Compound, Symmetry, experiment, Theory, Remark, E_form [eV per atom]
α-PbCsI3, -, PbCsI3 (Pnma): formation enthalpy -538.9 kJ/mol (solution calorimetry in DMSO), DFT (PBEsol), -, -1.17
ErNbC2, R-3m, -, DFT (r2SCAN), doubtful: it includes the strain energy of another functional's geometry, -0.55
ordered Sn0.5Ge0.5Se, Cm, -, DFT (PBE), -, -0.32
WCu, Pm-3m, -, rev-vdW-DF2, -, 0.62